First-principles data

Calculations on the point defect Ge_I in caesium iodate (CsIO3) in No. 31 (1 in 6) with HSE06 yield a calculated maximum gap around the Fermi energy of 3.341 eV, a calculated highest occupied to lowest unoccupied eigenvalue gap of 1.531 eV, a total magnetic moment per cell of 1 μ_B and a maximum spin magnetic moment on a single atom of 0.370 μ_B. Experimentally, undoped CsIO3 (R3m) has a band gap of 4.2 eV (powder).
With HSE06, we obtain for Ca substituting for Na in NaLiZnO2 in P3m1 (1 in 9) a calculated maximum gap around the Fermi energy of 3.187 eV and a calculated highest occupied to lowest unoccupied eigenvalue gap of 0.000 eV.
Calculations on germanium(IV) selenide (GeSe2) in No. 43 with B1WC yield a calculated maximum gap around the Fermi energy of 2.580 eV and a calculated highest occupied to lowest unoccupied eigenvalue gap of 2.580 eV. When GeSe2 (amorphous, glass) is measured, the optical gap is 2.24 eV (approximate).
Calculations on cesium diiodobromide (CsI2Br) in No. 62 with HSE06 yield a calculated maximum gap around the Fermi energy of 2.910 eV and a calculated highest occupied to lowest unoccupied eigenvalue gap of 2.910 eV.
With r²SCAN+D3(BJ), we obtain for the point defect V_Ga (q = 0) (site 3 of 3) in InGa2As3 in No. 25 (24-atom cell) a calculated maximum gap around the Fermi energy of 0.281 eV and a calculated highest occupied to lowest unoccupied eigenvalue gap of 0.000 eV.
With HSE06, we obtain for the point defect As_S (site 3 of 3) in La3AgSnS7 in No. 173 (1 in 28) a calculated maximum gap around the Fermi energy of 1.435 eV, a calculated highest occupied to lowest unoccupied eigenvalue gap of 0.990 eV, a total magnetic moment per cell of 1 μ_B and a maximum spin magnetic moment on a single atom of 0.377 μ_B.
With HSE06, we obtain for the point defect Zn_i (q = 0) in CdZn2Se3 in No. 119 (30-atom cell) a calculated maximum gap around the Fermi energy of 1.098 eV and a calculated highest occupied to lowest unoccupied eigenvalue gap of 1.098 eV.
With r2SCAN, we obtain for the point defect Ga_Cu in Cu2SiS3 in No. 36 (1 in 12) a calculated maximum gap around the Fermi energy of 1.007 eV and a calculated highest occupied to lowest unoccupied eigenvalue gap of 1.007 eV. When undoped Cu2SiS3 (phase not stated) is measured, the band gap is 2.56 eV.
Calculations on Sb substituting for Se (site 4 of 4) in W3MoSe8 in P-6m2 (1 in 24) with HSE06+D3(BJ) yield a calculated maximum gap around the Fermi energy of 0.936 eV and a calculated highest occupied to lowest unoccupied eigenvalue gap of 0.000 eV.
Calculations on Nb substituting for Y in YScO3 in Pnma (12.5% Nb) with HSE06 yield a calculated maximum gap around the Fermi energy of 3.333 eV, a calculated highest occupied to lowest unoccupied eigenvalue gap of 2.233 eV, a total magnetic moment per cell of 2 μ_B and a maximum spin magnetic moment on a single atom of 1.204 μ_B. In the lab, YScO3 (amorphous) shows a band gap of 6.0 eV (film).
With HSE06, we obtain for RbNaMg2P2 in P4mm a calculated maximum gap around the Fermi energy of 1.944 eV and a calculated highest occupied to lowest unoccupied eigenvalue gap of 1.944 eV.
With BEEF-vdW, we obtain for Sc4InGa3N8 in No. 156 a calculated maximum gap around the Fermi energy of 1.458 eV and a calculated highest occupied to lowest unoccupied eigenvalue gap of 1.458 eV.